First-principles data

Crystal & Symmetry & Case & Method & Remark & Result & expt. \\
\hline
AgCuAl3 & P3m1 & (11-20) surface, 6.3 Å film & PBEsol & doubtful & density of states within about 0.2 eV of the Fermi level 0.280 states/eV per atom & - \\
CdMg₂O₃ & I4/mmm & (110) slab, thickness t = 8.9 Å & PBEsol & - & ionization potential 4.64 eV & - \\
AlScO₃ & R3c & (11-20) slab, thickness t = 7.6 Å & vdW-DF-C09 & doubtful: it includes the strain energy of another functional's geometry & surface energy 1.96 J/m² & - \\
Ga₂Se₃ & - & (010) film, ≈12 Å thick, Se → Te substitution at the outermost Se sites & PBEsol & - & ionization potential 5.17 eV & - \\
AlGaPSb & R3m & - & PBEsol & - & lattice constant a 4.102 Å; lattice constant c 20.21 Å; density 4.219 g/cm³; mean distance to the nearest neighbour 2.445 Å; shortest distance between two atoms 2.363 Å & - \\
GeSb₂Se₂Te₂ & R3m & neutral native Sb interstitial, supercell size: 28 atoms, reference: pure elements & vdW-DF-cx & doubtful: it includes the strain energy of another functional's geometry & formation energy 1.32 eV & - \\
CaHF & F-43m & (110) surface, 9.5 Å film & PBE+D3(BJ) & - & surface energy 0.78 J/m² & - \\
Ga₃AsSb₂ & I-4m2 & (100) slab, thickness t = 10.6 Å & HSE06 & - & electron affinity 3.79 eV & - \\
TaSe₂ & C2/m & - & SevenNet-0 (machine-learned potential) & doubtful: it includes the strain energy of another functional's geometry & formation energy -0.78 eV per atom & - \\
β-Ga₂O₃ & C2/m & (100) slab, thickness t = 12.1 Å & PW91 & doubtful: it includes the strain energy of another functional's geometry & surface energy 0.55 J/m² & - \\
In₃ScN₄ & P4/mmm & neutral vacant In site (site 2 of 2), 32-atom supercell at -3% equibiaxial strain parallel to (001), pure elements as reservoirs & SevenNet-0 (machine-learned potential) & - & formation energy 0.92 eV & - \\
MoWSi₄ & Cmmm & - & optB88-vdW & - & density of states within about 0.2 eV of the Fermi level 0.079 states/eV per atom & - \\
HgTe & F-43m & - & PBEsol & - & volume 34.8 Å³ per atom & volume 34.01 Å³/atom (diffraction) \\
GeSi₄C & Cm & (010) slab, thickness t = 5.4 Å & PBEsol & - & density of states within about 0.2 eV of the Fermi level 0.258 states/eV per atom & - \\
Fe2PtNi & Pmmm & - & SevenNet-l3i5 (machine-learned potential) & doubtful: it relaxed to a cell whose proportions differ from the given one's by over 8% & bulk modulus 169 GPa & - \\
Ru2Ir & Immm & (100) surface, 8.1 Å film & RPBE & - & work function 3.91 eV & - \\
GaInS₃ & Cc & (010) slab, thickness t = 13.3 Å & PBEsol & - & calculated band gap 1.51 eV & bulk GaInS3 (P61): band gap 2.73 eV (imaging spectroscopic ellipsometry) \\
Ru2CoPtAl4 & P4/mmm & (110) surface, 8.4 Å film & PET-OMat-S (machine-learned potential) & - & surface energy 1.85 J/m² & - \\
SiGeO4 & C2221 & - & MACE-MPA-0 (machine-learned potential) & - & shear modulus (Hill average) 31.10 GPa; Young's modulus (Hill average) 57.71 GPa; energy of mixing from SiO2 and GeO2 in the P41212 structure 11.89 meV/atom & - \\
TiHf₃S₈ & P2/m & neutral native Ti interstitial, supercell size: 24 atoms, reference: pure elements & LDA & doubtful: it includes the strain energy of another functional's geometry & formation energy -2.60 eV & - \\
InAlN2 & I-42d & (110) surface, 10.0 Å film & HSE06 & - & calculated band gap 2.14 eV & Al0.5In0.5N (alloy, wurtzite, P63mc): optical gap 2.56 eV (film, sputtered on sapphire, degenerate n-type 10^20-10^21 cm-3, Burstein-Moss shifted) \\
Ti₂FeS₂Se₂ & C2/m & (001) slab, thickness t = 10.5 Å & PBE & doubtful & work function 4.81 eV & - \\
alpha-cristobalite SiO₂ & P4₁2₁2 & (100) slab, thickness t = 5.0 Å & r²SCAN & - & mean distance to the nearest neighbour 1.621 Å; distance between the film's outermost nuclei 2.119 Å; shortest distance between two atoms 1.607 Å & - \\
C & Fd-3m & - & PBE+D2 & - & volume 5.7 Å³ per atom & volume 5.67 Å³/atom (diffraction) \\
Pb₃Se₂Te & P2₁/m & (010) slab, thickness t = 6.6 Å & PET-MAD-S 1.6 (machine-learned potential) & - & surface energy 0.48 J/m² & - \\
CoAuIn2 & Cmmm & - & WC & - & density of states within about 0.4 eV of the Fermi level 0.688 states/eV per atom; spin polarisation near the Fermi level -39.96 % & - \\
PdCo & Pmmn & - & PBEsol & - & density of states within about 0.2 eV of the Fermi level 1.109 states/eV per atom; mean Fermi velocity 2.915 10⁵ m/s; spin polarisation near the Fermi level -76.07 %; largest spin moment on one atom 1.839 μB & PdCo (phase not stated): ordered moment 1.97 μB (for Co, neutron diffraction) \\
Be4CuCd & F-43m & - & r²SCAN & doubtful & density of states within about 0.4 eV of the Fermi level 0.147 states/eV per atom & - \\
Sb₄Te₅Se & Cm & (010) slab, thickness t = 8.5 Å & r²SCAN & doubtful: it includes the strain energy of another functional's geometry & surface energy 0.22 J/m² & - \\
AlCaAs & P3m1 & (11-20) slab, thickness t = 7.9 Å & r²SCAN & - & calculated band gap 0.49 eV & - \\
NbWS4 & - & sheet & r²SCAN & - & work function 6.05 eV & - \\
SnSiC₂ & P-4m2 & - & PBE & - & volume 13.2 Å³ per atom & - \\